C15 Mo₂Zr in No. 227 by HSE06+D3 -> formation energy -0.10 eV/atom; vs observed: formation enthalpy = -17.4 kJ/mol (powder, high-temperature direct synthesis calorimetry)
BiRbGeS₄ in No. 14 by revPBE+D3 -> formation energy -0.72 eV/atom